Q: What does optPBE-vdW give for Pt2CoAl (space group P4/mmm) (remark: without LO-TO splitting)?
A: The top zone-centre optical mode is 250 cm⁻¹.

Q: What does optPBE-vdW give for AgHg<sub>2</sub>BSe<sub>4</sub> (space group I-4, #82) (+1.6% (001) biaxial strain, out-of-plane dimension fixed) (remark: without LO-TO splitting)?
A: The top zone-centre optical mode is 479 cm⁻¹.

Task: estimate the PBEsol result for V<sub>2</sub>Rh<sub>3</sub> (space group Immm, #71) (at a pressure of 8 GPa) (remark: without LO-TO splitting).
Answer: top zone-centre optical mode 275 cm⁻¹

Task: estimate the SevenNet-0 (machine-learned potential) result for BaNaAuF<sub>6</sub> (space group C2, #5) (remark: without LO-TO splitting).
Answer: top zone-centre optical mode 581 cm⁻¹

Task: estimate the EAM (force field) result for TaAg<sub>2</sub>Cu<sub>3</sub> (space group P4mm, #99) (remark: doubtful: it relaxed to a cell whose proportions differ from the given one's by over 8%; without LO-TO splitting).
Answer: top zone-centre optical mode 220 cm⁻¹

Q: What does r2SCAN give for IrO<sub>2</sub> (space group P4<sub>2</sub>/mnm, #136) (-1% strain applied along the [100] axis) (remark: without LO-TO splitting)?
A: The top zone-centre optical mode is 758 cm⁻¹.
As measured, unstrained IrO2 (rutile, P42/mnm) has a highest zone-centre phonon of 752 cm⁻¹ (Raman scattering).

Task: estimate the PBEsol result for Mg2Pd (space group P-3m1) (remark: without LO-TO splitting).
Answer: top zone-centre optical mode 340 cm⁻¹

Task: estimate the MACE-MPA-0 (machine-learned potential) result for Ag<sub>2</sub>ZnGa (space group Cmmm, #65) (remark: without LO-TO splitting).
Answer: top zone-centre optical mode 159 cm⁻¹

Q: What does PBEsol give for ordered Sn<sub>0.5</sub>Si<sub>0.125</sub>Ge<sub>0.375</sub> (space group Pmm2, #25) (sheared by +4.5% between the [001] and [100] axes) (remark: without LO-TO splitting)?
A: The top zone-centre optical mode is 333 cm⁻¹.

Q: What does r2SCAN give for BaAg<sub>2</sub>Si<sub>2</sub> (space group I4/mmm, #139) ((110) plane strained biaxially by -2%) (remark: without LO-TO splitting)?
A: The top zone-centre optical mode is 378 cm⁻¹.

Q: What does PBEsol give for Cs<sub>2</sub>TlVSe<sub>4</sub> (space group I-42m, #121) (-1.5% strain applied along the [110] axis) (remark: without LO-TO splitting)?
A: The top zone-centre optical mode is 381 cm⁻¹.

Task: estimate the r2SCAN result for BaMg<sub>2</sub>Sb<sub>2</sub> (space group I4/mmm, #139) (remark: without LO-TO splitting).
Answer: top zone-centre optical mode 268 cm⁻¹

Q: What does r2SCAN give for CdRhPdZn (space group F-43m, #216) (remark: without LO-TO splitting)?
A: The top zone-centre optical mode is 198 cm⁻¹.

Task: estimate the vdW-DF3-opt1 result for BaSrPb<sub>4</sub>As<sub>4</sub> (space group P2/m, #10) (remark: without LO-TO splitting).
Answer: top zone-centre optical mode 175 cm⁻¹

Q: What does PBEsol give for Ti4Ta4SiGe3 (space group Amm2) (on the lattice of Zr4Ta4SiGe3) (remark: without LO-TO splitting)?
A: The top zone-centre optical mode is 307 cm⁻¹.

Task: estimate the PET-OMat-S (machine-learned potential) result for HfVSi<sub>2</sub>O<sub>7</sub> (space group C2, #5) (at a pressure of 4.5 GPa) (remark: without LO-TO splitting).
Answer: top zone-centre optical mode 1175 cm⁻¹

Task: estimate the r2SCAN result for In<sub>4</sub>GaAl<sub>3</sub>Sb<sub>8</sub> (space group P-4m2, #115) (remark: without LO-TO splitting).
Answer: top zone-centre optical mode 320 cm⁻¹

Q: What does PBEsol give for AgCu<sub>5</sub> (space group P4/mmm, #123) (+0.75% strain applied along the [110] axis) (remark: without LO-TO splitting)?
A: The top zone-centre optical mode is 251 cm⁻¹.

Q: What does rVV10 give for HfZrMoTe6 (space group P3m1) (remark: without LO-TO splitting)?
A: The top zone-centre optical mode is 220 cm⁻¹.

Q: What does WC give for LiAgIn2 (space group Fm-3m) (remark: without LO-TO splitting)?
A: The top zone-centre optical mode is 264 cm⁻¹.

Q: What does PBEsol give for Au3AgZn4 (space group R-3m) (at 10 GPa) (remark: without LO-TO splitting)?
A: The top zone-centre optical mode is 189 cm⁻¹.

Q: What does r2SCAN give for Hf<sub>5</sub>ZrO<sub>6</sub> (space group P-6, #174) (remark: without LO-TO splitting)?
A: The top zone-centre optical mode is 550 cm⁻¹.

Task: estimate the r2SCAN result for RaCd2Sb2 (space group P-3m1) (remark: without LO-TO splitting).
Answer: top zone-centre optical mode 131 cm⁻¹

Task: estimate the HSE06 result for Ti<sub>4</sub>IrAg (space group P4/mmm, #123) (remark: without LO-TO splitting).
Answer: top zone-centre optical mode 369 cm⁻¹

Q: What does PBEsol give for ordered Ga<sub>0.5</sub>Al<sub>0.5</sub>N (space group P4/mmm, #123) (+3% strain applied along the [100] axis) (remark: without LO-TO splitting)?
A: The top zone-centre optical mode is 661 cm⁻¹.

Q: What does HSE06+D3(BJ) give for Zr<sub>3</sub>SSe<sub>5</sub> (space group P3m1, #156) (remark: without LO-TO splitting)?
A: The top zone-centre optical mode is 333 cm⁻¹.

Task: estimate the PBEsol result for Zr<sub>2</sub>SnN (space group P6<sub>3</sub>/mmc, #194) (remark: without LO-TO splitting).
Answer: top zone-centre optical mode 524 cm⁻¹

Q: What does MACE-MPA-0 (machine-learned potential) give for Ti<sub>4</sub>CuAgAl<sub>6</sub> (space group C2/m, #12) (remark: without LO-TO splitting)?
A: The top zone-centre optical mode is 306 cm⁻¹.

Task: estimate the r2SCAN+D3(BJ) result for monoclinic As<sub>2</sub>Te<sub>3</sub> (+2% (001) biaxial strain, out-of-plane dimension fixed) (remark: without LO-TO splitting).
Answer: top zone-centre optical mode 203 cm⁻¹
Measurements on unstrained As2Te3 (alpha, monoclinic, C2/m) find a highest zone-centre phonon of 200 cm⁻¹ (powder, 300 K, Raman spectroscopy).

Task: estimate the PBEsol result for TaNi<sub>3</sub>Al<sub>2</sub> (space group P4/mmm, #123) (remark: without LO-TO splitting).
Answer: top zone-centre optical mode 346 cm⁻¹

Task: estimate the HSE06 result for Mn<sub>2</sub>RhGe (space group P4/mmm, #123) (remark: without LO-TO splitting).
Answer: top zone-centre optical mode 259 cm⁻¹

Task: estimate the HSE06 result for Co<sub>2</sub>NiAl (space group P4/mmm, #123) (-3% strain applied along the [110] axis) (remark: without LO-TO splitting).
Answer: top zone-centre optical mode 364 cm⁻¹